Formation energy: calculated and measured

### NaBF4 (Cmcm)
| source | value | notes |
|---|---|---|
| PBE | -2.951 eV/atom | calculated |
| expt. | -1844.7 kJ/mol, or -3.1865 eV/atom | formation enthalpy, 298 K |
| expt. | -1774 kJ/mol, or -3.064 eV/atom | formation enthalpy, single crystal, 298 K |
| expt. | -1844 kJ/mol, or -3.185 eV/atom | formation enthalpy |
| expt. | -1843.5 kJ/mol, or -3.1844 eV/atom | formation enthalpy, 298 K |

### orthorhombic Ca2Si (Pnma)
| source | value | notes |
|---|---|---|
| LAK | -0.466 eV/atom | calculated |
| r²SCAN | -0.545 eV/atom | calculated |
| HSE06+D3 | -0.566 eV/atom | calculated |
| HSE06 | -0.482 eV/atom | calculated |
| r2SCAN+rVV10 | -0.555 eV/atom | calculated |
| PBEsol | -0.491 eV/atom | calculated |
| vdW-DF-cx | -0.524 eV/atom | calculated |
| expt. | -168 kJ/mol, or -0.5804 eV/atom | formation enthalpy, powder, 298 K, Knudsen effusion mass spectrometry and microbalance |

### L10 FePt (P4/mmm)
| source | value | notes |
|---|---|---|
| SevenNet-0 (machine-learned potential) | -0.226 eV/atom | calculated |
| PBEsol | -0.204 eV/atom | calculated |
| PBE | -0.231 eV/atom | calculated |
| HSE06 | -0.536 eV/atom | calculated |
| B3LYP | -0.461 eV/atom | calculated |
| r²SCAN | -0.341 eV/atom | calculated |
| LDA | -0.15 eV/atom | calculated |
| r2SCAN+D3 | -0.33 eV/atom | calculated |
| expt. | -45.9 kJ/mol, or -0.238 eV per atom | formation enthalpy, give or take 0.02 |

### β-SO3 (P21/c)
| source | value | notes |
|---|---|---|
| r2SCAN+rVV10 | -1.137 eV/atom | calculated |
| optB86b-vdW | -1.101 eV/atom | calculated |
| r²SCAN | -1.117 eV/atom | calculated |
| expt. | -105.92 kcal/mol, or -1.1483 eV/atom | formation enthalpy, β, 298 K |

### Li2SeO4 (R-3)
| source | value | notes |
|---|---|---|
| r²SCAN | -1.569 eV/atom | calculated |
| expt. | -1127.7 kJ/mol, or -1.6697 eV/atom | formation enthalpy, single crystal, 298.15 K, solution calorimetry |

### 6H-PuAl3
| source | value | notes |
|---|---|---|
| r²SCAN | -0.375 eV/atom | calculated |
| expt. | -35.4 kcal/mol, or -0.384 eV/atom | formation enthalpy, 298 K |

### tetragonal CsN3 (I4/mcm)
| source | value | notes |
|---|---|---|
| HSE06 | -0.062 eV/atom | calculated |
| r2SCAN+rVV10 | -0.251 eV/atom | calculated |
| the RPA on formation and cohesion (on PBEsol's orbitals) | -0.02 eV/atom | calculated |
| PET-MAD-S 1.6 (machine-learned potential) | -0.252 eV/atom | calculated |
| r²SCAN | -0.192 eV/atom | calculated |
| r2SCANh | -0.159 eV/atom | calculated |
| PBEsol | -0.224 eV/atom | calculated |
| r2SCAN+D3(BJ)-ATM | -0.232 eV/atom | calculated |
| expt. | -2.4 kcal/mol, or -0.026 eV/atom | formation enthalpy, 298 K |

### CaPb (P4/mmm)
| source | value | notes |
|---|---|---|
| LDA | -0.674 eV/atom | calculated |
| PBEsol | -0.574 eV/atom | calculated |
| PET-OMat-S (machine-learned potential) | -0.527 eV/atom | calculated |
| r²SCAN | -0.657 eV/atom | calculated |
| PET-OMAD-S (machine-learned potential) | -0.572 eV/atom | calculated |
| r2SCAN+rVV10 | -0.665 eV/atom | calculated |
| expt. | -119.7 kJ/mol, or -0.6203 eV/atom | formation enthalpy |
| expt. | -28.6 kcal/mol, or -0.62 eV/atom | formation enthalpy, 298 K |